Calculations on rhombohedral Na2FCl in R-3m with AM05 yield a computed direct band gap of 4.365 eV.
With GGA-PBE, we obtain for CaZnF2I2 in R-3m a crystal density of 3.155 g/cm^3, a mean nearest-neighbour distance of 2.262 Å, a unit-cell edge length a of 5.996 Å, a c of 20.14 Å and an average of the 2 shortest interatomic distances from the Zn site of 2.442 Å.
With GGA-PBE, we obtain for Si-III an E − E(diamond structure) of 158.1 meV atom⁻¹.
With GGA-PBEsol, we obtain for chalcopyrite CdGeAs2 in I-42d a lowest zone-center optical phonon frequency (negative if imaginary) of 42.53 cm⁻¹.
Calculations on hexagonal Ta4TiN5 in P-6m2 with PET-OMat-S (machine-learned potential) yield a lowest zone-center optical phonon frequency (negative if imaginary) of 74.24 cm⁻¹.
With PET-MAD-S 1.6+D3(BJ) (machine-learned potential), we obtain for trigonal Cs4BiTaCl12 in P-3m1 a compression modulus of 12 GPa.
With GGA-PBEsol, we obtain for hexagonal Pd6GeSi2 in P-62m (biaxially strained by +3% in the (0001) plane) (remark: doubtful) an energy difference ΔE with respect to the unstrained lattice of 7.361 meV atom⁻¹.
With GGA-PBE, we obtain for tetragonal KNbO3 in P4mm (biaxially strained by -0.8% in the (001) plane) (remark: doubtful) a lowest zone-center optical phonon frequency (negative if imaginary) of 22.34 cm⁻¹.
Calculations on cubic ordered K0.5Rb0.5Au in Fm-3m with MACE-MPA-0 (machine-learned potential) yield a lowest zone-center optical phonon frequency (negative if imaginary) of 23.65 cm⁻¹.
Calculations on Ti2N2O in Cmc21 (+2% uniaxial strain along [100], other dimensions held) with LDA+U (remark: doubtful) yield a hole eff. mass (directional harmonic avg.) of 2.137 m₀.
With GGA-PBEsol, we obtain for trigonal Ga3AsSb2 in P3m1 ([1-100] axis strained uniaxially by +3.6%) a volume of 27.1 Å³ per atom.
Measurements on MgO (rock-salt, Fm-3m) find a band gap of 7.8 eV (approximate). With HSE06@PBE, we obtain for hexagonal MgO in P63/mmc a computed electronic band gap of 3.96 eV.
With GGA-PBE, we obtain for BaSrTi2O6 in Fm-3m a formation energy of -3.08 eV atom⁻¹.
With PET-OMat-S (machine-learned potential), we obtain for YMn3Ta3Ge6 in P6mm a Voigt–Reuss–Hill shear modulus of 79.71 GPa, a Hill-averaged Young's modulus of 197.2 GPa, an elastic stiffness coefficient c11 of 218.5 GPa, an elastic stiffness coefficient c12 of 57.16 GPa, an elastic stiffness coefficient c13 of 78.18 GPa and an elastic stiffness coefficient c33 of 272.9 GPa.
With GW (G0W0 from PBE), we obtain for orthorhombic SiS2 in Ibam a computed electronic band gap of 4.36 eV.
Calculations on rhombohedral ordered LiTa0.5Nb0.5O3 in R3 (P = 8 GPa) with GGA-PBEsol (remark: without LO-TO splitting) yield an ω_max(Γ) of 916 cm⁻¹.
With GGA-PBE, we obtain for tetragonal MgCoNi2C in P4/mmm (under +4.5% shear between [100] and [001]) (remark: doubtful: it includes the strain energy of another functional's geometry) an energy difference ΔE with respect to the unstrained lattice of 5.875 meV atom⁻¹.
With HSEsol, we obtain for rhombohedral PbSnBr2I2 in R3m a computed electronic band gap of 2.73 eV.
Calculations on cubic ordered BaZr0.5Ti0.5O3 in Fm-3m (biaxially strained by -1% in the (001) plane) with rigid-ion Morse (force field) yield an energy difference ΔE with respect to the unstrained lattice of 2.420 meV atom⁻¹ and a mean in-plane stress σ_∥ (positive = tensile) of -2.882 GPa.
With rev-vdW-DF2, we obtain for hexagonal AlBN2 in P-6m2 (remark: doubtful) a hole eff. mass (directional harmonic avg.) of 1.224 m₀.
With GGA-PBEsol, we obtain for triclinic Ca4HfN4 in P-1 a volume of 16.5 Å³ per atom.
In experiments on VFe (Pm-3m), the ordered moment is 0.91 μB (for Fe, ordered alloy, average Fe moment). With GGA-PBE, we obtain for CsCl-type VFe a near-Fermi-level density of states (DOS, window half-width ≈ 0.2 eV) of 1.253 states/eV per atom, a Fermi-surface average of v_F of 2.924 10⁵ m/s, a spin polarization near the Fermi level of 60.38 %, a max. atomic spin moment m_s of 1.142 μ_B, a direction-averaged Drude plasma frequency of 5.430 eV and a (ρλ)_avg over directions of 5.827 10⁻¹⁶ Ω m².
In experiments on GaN (P63mc), the C33 is 398 GPa (single crystal, 300 K), the C44 is 105 GPa (single crystal, 300 K), the Poisson's ratio is 0.255 (isotropic average of measured elastic constants), the Vickers hardness is 12 GPa (295 K), the longitudinal speed of sound is 7.8 km/s (from the single-crystal elastic constants) and the transverse speed of sound is 4.44 km/s (from the single-crystal elastic constants). Calculations on wurtzite GaN in P63mc with LDA yield an elastic stiffness coefficient c33 of 412.8 GPa, an elastic stiffness coefficient c44 of 96.34 GPa, a ν (Hill average) of 0.265, an empirically predicted hardness H_V of 17.11 GPa, an aggregate compressional wave velocity V_P of 7.521 km/s and a v_t (polycrystal) of 4.252 km/s.
Calculations on monoclinic HfCoNiSi2 in C2 with r²SCAN (remark: doubtful: it includes the strain energy of another functional's geometry) yield an energy relative to the I-4m2 ordering of 5.899 meV atom⁻¹.
Calculations on rhombohedral BAlP2 in R3m with PET-MAD-S 1.6+D3(BJ) (machine-learned potential) yield a volume of 15.7 Å³ per atom.
With r2SCAN+D3(BJ), we obtain for orthorhombic AlB3N4 in Imm2 (P = 4.5 GPa) a volume of 9.4 Å³ per atom.
Calculations on rhombohedral ordered Sn0.5Ge0.5Se in R-3m with PET-OMat-S (machine-learned potential) yield a volume of 25.2 Å³ per atom.
Calculations on hexagonal MgS in P63mc with HSE06@PBE yield a computed direct band gap of 4.377 eV.
With EAM (force field), we obtain for Ru (biaxially strained by +1.5% in the (10-10) plane) an energy difference ΔE with respect to the unstrained lattice of 5.175 meV atom⁻¹ and a mean in-plane stress σ_∥ (positive = tensile) of 3.874 GPa.
Calculations on fluorite-type PtAl2 in Fm-3m with PET-OMAD-S (machine-learned potential) (remark: without LO-TO splitting) yield an ω_max(Γ) of 295 cm⁻¹.
With GGA-PBE, we obtain for rhombohedral TaVCSi in R3m a unit-cell edge length a of 3.040 Å, a c of 19.49 Å, a crystal density of 8.683 g/cm^3, a mean nearest-neighbour distance of 2.230 Å, a smallest first-neighbour distance of silicon of 2.682 Å and a d_max from Si to its first coordination shell of 3.040 Å.
Calculations on tetragonal TiMoAl6 in P4/mmm ([001] axis strained uniaxially by +1%) with GGA-PBE yield a computed electronic band gap of 0.00 eV.